Computed values

r2SCAN+D4 gives S2O3F4 in R3 a net magnetic moment μ of 0.0 μB per atom.
r2SCAN+rVV10 predicts that CsSbAs2O6 in P-3m1 has an enthalpy of formation of -1.5 eV atom⁻¹.
r²SCAN gives BaBe2Si2O7 in C2 a net magnetic moment μ of 0.0 μB per atom.
r²SCAN predicts that TlWF7 (thallium tungsten fluoride) in P3 has a density ρ of 5.47 g/cm³, a decomposition energy (negative if stable) of 24 meV per atom and a cohesion energy of 4.51 eV atom⁻¹.
HSEsol gives PdTeCl in Pnma a theoretical band gap Eg of 0.7 eV.
r2SCAN+rVV10 predicts that Cs2LiScCl6 (cesium lithium scandium chloride) in Fm-3m has a hydrolysis energy (forming HCl) of 0.31 eV per H₂O.
r2SCAN+rVV10 gives BiIrS in P213 a density ρ of 12.31 g/cm³, a decomposition energy (negative if stable) of -44 meV per atom and a cohesion energy of 4.77 eV atom⁻¹. When BiIrS (P213) is measured, the density is 12.41 g/cm³ (pyrite type, 298 K, ordered, X-ray density).
GGA-PBE predicts that Li5OI3 in P4/mmm has a net magnetic moment μ of 0.0 μB per atom.
GGA-PBE gives Sc6NiSbTe in P-6 a density ρ of 4.86 g/cm³, a decomposition energy (negative if stable) of 8 meV per atom, a cohesion energy of 4.50 eV atom⁻¹ and an electronic DOS g(EF) of 1.38 per eV per atom.
r²SCAN predicts that CdI2-type VCl2 in P-3m1 has a net magnetic moment μ of 0.0 μB per atom.
mBJ gives Ca2CuO2Cl2 (calcium copper oxychloride) in I4/mmm a theoretical offset of the smallest direct gap above Eg from the modified Becke–Johnson (mBJ) potential of 0.11 eV.
HSE gives Li2ZnSiS4 in I-42m a cell volume per atom of 19 A^3/atom.
GGA-PBE predicts that Ca2Sb (calcium antimonide) in I4/mmm has a theoretical band gap Eg of 0.0 eV.
HSE predicts that β-NaFeO2-type lithium gallium sulfide has a theoretical band gap Eg of 4.3 eV. Measurements on LiGaS2 (Pna21) find a band gap of 4.15 eV (orthorhombic Pna21, single crystal, optical absorption).
r²SCAN gives CaMnO2 (calcium manganese oxide) in R-3m a maximum magnetic moment on an individual atom of 4.24 μ_B, a saturation magnetic polarisation Js of 0.00 T and an energy change from FM to the most stable non-FM ordering of -20 meV per magnetic atom.
GGA-PBE gives TiFe5Si2 (titanium iron silicide) in I4_1/amd a density ρ of 7.11 g/cm³, a decomposition energy (negative if stable) of 25 meV per atom, a cohesion energy of 5.35 eV atom⁻¹ and an electronic DOS g(EF) of 0.60 per eV per atom.
GGA-PBE gives Li7Ga2 in P-3m1 a cell volume per atom of 16 A^3/atom.
r2SCAN+rVV10 gives Eu8Cl15F in Pm a density ρ of 5.13 g/cm³, a decomposition energy (negative if stable) of 17 meV per atom and a cohesion energy of 4.57 eV atom⁻¹.
r2SCAN+U predicts that Mn2FeO6 (manganese iron oxide) in P1 has a theoretical band gap Eg of 0.1 eV.
r²SCAN gives BaZr2N2Se2 in Immm a theoretical band gap Eg of 1.9 eV.
r²SCAN gives UOsSi (uranium osmium silicide) in P6_3/mmc a cell volume per atom of 18 A^3/atom.
r²SCAN gives HfTaGaC (hafnium tantalum gallium carbide) in R3m a density ρ of 12.15 g/cm³, a decomposition energy (negative if stable) of 84 meV per atom, a cohesion energy of 6.86 eV atom⁻¹ and an electronic DOS g(EF) of 0.28 per eV per atom.
r2SCAN+rVV10 gives BiInSe2 (bismuth indium selenide) in R-3m a cell volume per atom of 28 A^3/atom.
r2SCAN+U predicts that Tl2MnF6 in Fm-3m has a maximum magnetic moment on an individual atom of 2.49 μ_B, a saturation magnetic polarisation Js of 0.00 T and an energy change from FM to the most stable non-FM ordering of -1 meV per magnetic atom.
rev-vdW-DF2 predicts that PNCl2 in Pna21 has a net magnetic moment μ of 0.0 μB per atom.
PBEsol+DMFT at 600 K with a fixed double counting gives CoV2O4 spinel (double counting: fixed, kelvin: 600) a magnetic-ion share of the DMFT DOS at the gap edge where that share is smaller (0 if gapless or if a wide band sets the gap) of 0.0 %.
r²SCAN predicts that GdPd5Cd4 intermetallic in P4/m has a net magnetic moment μ of 0.7 μB per atom.
r2SCAN+rVV10 gives Ge2SeI2 in R-3m an enthalpy of formation of -0.2 eV atom⁻¹.
r²SCAN gives Mn2ScMoO6 in P1 a maximum magnetic moment on an individual atom of 3.99 μ_B, a saturation magnetic polarisation Js of 0.00 T and an energy change from FM to the most stable non-FM ordering of -27 meV per magnetic atom.
r²SCAN predicts that AgF (silver(I) fluoride) in R-3m has an enthalpy of formation of -1.1 eV atom⁻¹. As measured, AgF (Fm-3m) has a formation enthalpy of -206.1 kJ/mol, or -1.068 eV/atom.
r²SCAN predicts that NaY(CN2)2 in C2/m has an enthalpy of formation of -0.9 eV atom⁻¹.
r²SCAN gives TlPbI3 (thallium lead iodide) in Cmcm a density ρ of 6.23 g/cm³, a decomposition energy (negative if stable) of -2 meV per atom and a cohesion energy of 2.50 eV atom⁻¹. Measurements on it find a density of 6.44 g/cm³ (X-ray density from unit cell).